DFT results

* SnCaO$_3$ in #148: DFT (r2SCAN) formation energy -2.49 eV per atom
* Zn$_2$Ag$_2$Ca$_3$P$_4$ in #164: DFT (r2SCAN) volume 20.2 Å³ per atom
* anti-Ruddlesden-Popper Ba$_4$Sb$_2$O: DFT (r2SCAN) volume 36.5 Å³ per atom [experimental value: volume 33.55 Å³/atom (diffraction)]
* Ir$_5$Co in #65: DFT (r2SCAN) bulk modulus 336 GPa
* pyrochlore Sc$_2$Mn$_2$O$_7$: r2SCAN+U volume 10.0 Å³ per atom
* Co$_4$YB in #191: DFT (r2SCAN) volume 12.3 Å³ per atom [experimental value: volume 12.54 Å³/atom (diffraction)]
* Th2N2Te in I4/mmm, (001) surface: DFT (r2SCAN) surface energy 0.71 J/m²
* MoNbC(1 1 1) surface in #43: DFT (r2SCAN) surface energy 2.85 J/m²